Calculated properties

SnGe₃Si₆ [I4̄m2, No. 119] by MS1 -> volume 22.2 Å³ per atom
β-Lu₂Si₂O₇ by BLYP+D3 -> volume 12.9 Å³ per atom [expt.: volume 12.51 Å³/atom (293 K, diffraction)]
rhombohedral Bi [R3̄m, No. 166], under biaxial strain of -1% in the (101̄0) plane by r2SCAN -> volume 36.2 Å³ per atom [expt.: unstrained Bi (R-3m): volume 34.99 Å³/atom (4 K, diffraction)]
InTaO₄ [C2, No. 5] by MACE-MPA-0 (machine-learned potential) -> volume 12.5 Å³ per atom [expt.: InTaO4 (P2/c): volume 11.98 Å³/atom (diffraction)]
PdPt6 [C2/m] by r2SCAN -> volume 15.3 Å³ per atom
HgZnSe₂ [P4̄m2, No. 115], ordered, space group Pm, 67% unlike pairs by PET-OMat-S (machine-learned potential) -> volume 27.0 Å³ per atom
Cd6S2Se3Te [Cm], -0.8% biaxial strain in the (001) plane by MACE-MPA-0 (machine-learned potential) -> volume 29.7 Å³ per atom
Cs₂NaLi₂Br₅ [P1, No. 1], chemically ordered, P1 by PET-OMat-S (machine-learned potential) -> volume 34.5 Å³ per atom
Nb₁₂MoW₃ [I4/mmm, No. 139], under biaxial strain of +1% in the (001) plane by MACE-MPA-0 (machine-learned potential) -> volume 17.8 Å³ per atom
La₂CdZnSb₂O₂ [P4̄m2, No. 115] by PBEsol -> volume 21.5 Å³ per atom
SnGeO₂ [Pc, No. 7], under biaxial strain of +0.5% in the (010) plane by r²SCAN+rVV10 -> volume 17.3 Å³ per atom
In₂Si [Fm3̄m, No. 225] by vdW-DF-cx -> volume 25.4 Å³ per atom
In₇P₂As₂Sb₃ [R3m, No. 160] by PBEsol -> volume 30.1 Å³ per atom
Ta2VO6 [P42/mnm], +3% biaxial strain in the (001) plane by MACE-MPA-0 (machine-learned potential) (remark: not the ground state) -> volume 12.5 Å³ per atom [expt.: unstrained Ta2VO6 (P42/mnm): volume 11.05 Å³/atom (diffraction)]
NbCoSe2 [P-4m2], +1.2% biaxial strain in the (001) plane by vdW-DF-cx -> volume 20.6 Å³ per atom
Cr4SbP7 [P1], at 20 GPa by MACE-MPA-0 (machine-learned potential) -> volume 12.3 Å³ per atom
Zr₄Si₄Te₂SeS [Imm2, No. 44] by MACE-MPA-0 (machine-learned potential) -> volume 20.9 Å³ per atom
B2 RuGa, under biaxial strain of -1.5% in the (001) plane by r2SCAN -> volume 13.3 Å³ per atom [expt.: unstrained RuGa (Pm-3m): volume 13.64 Å³/atom (diffraction)]
Y2AsSb [P3m1], at 1.5 GPa by PBEsol -> volume 26.1 Å³ per atom
W2B [I4/mcm], -0.75% uniaxial strain along [001] by PBEsol -> volume 12.1 Å³ per atom [expt.: unstrained W2B (I4/mcm): volume 12.26 Å³/atom (diffraction)]
Ta₅Cr₄Ni [P4/mmm, No. 123] by PET-OMat-S (machine-learned potential) -> volume 14.8 Å³ per atom
NiAs-type MgTe, uniaxially strained by +0.5% along [11̄00] by PBEsol -> volume 25.8 Å³ per atom [expt.: unstrained MgTe (P63mc): volume 33.00 Å³/atom (diffraction)]
Co₃PtNi₂ [P2/m, No. 10], uniaxially strained by +1.5% along [010] by PBEsol -> volume 11.4 Å³ per atom
B2 CaCd [Pm-3m] by r2SCAN -> volume 27.8 Å³ per atom
Ti₄CrMoNi₂ [P4/mmm, No. 123] by MS-B86bl (remark: doubtful: the cells may be in different spin or electronic states, so their differences needn't come from the stated change) -> volume 14.1 Å³ per atom
Pd₈Ag [I4/mmm, No. 139] by PBEsol -> volume 14.7 Å³ per atom
LaYMn₂Al₆ [Fm3̄m, No. 225] by MACE-MPA-0 (machine-learned potential) -> volume 19.1 Å³ per atom
CeCoNiAs₂ [P4/nmm, No. 129], uniaxially strained by -1.2% along [110] by r2SCAN -> volume 15.9 Å³ per atom
YAuPd₄ [F4̄3m, No. 216] by HSE06 -> volume 17.4 Å³ per atom
Ru₂CoPtNi₂ [P4mm, No. 99] by LDA -> volume 11.9 Å³ per atom
GeS₂ [P4₂/nmc, No. 137], under 4 GPa by r²SCAN+D3(BJ) -> volume 20.1 Å³ per atom [expt.: GeS2 (I-42d) at ambient pressure: volume 22.88 Å³/atom (diffraction)]
BiOF [R3̄m, No. 166], under 9 GPa by HSE06 -> volume 14.3 Å³ per atom [expt.: BiOF (P4/nmm) at ambient pressure: volume 14.57 Å³/atom (diffraction)]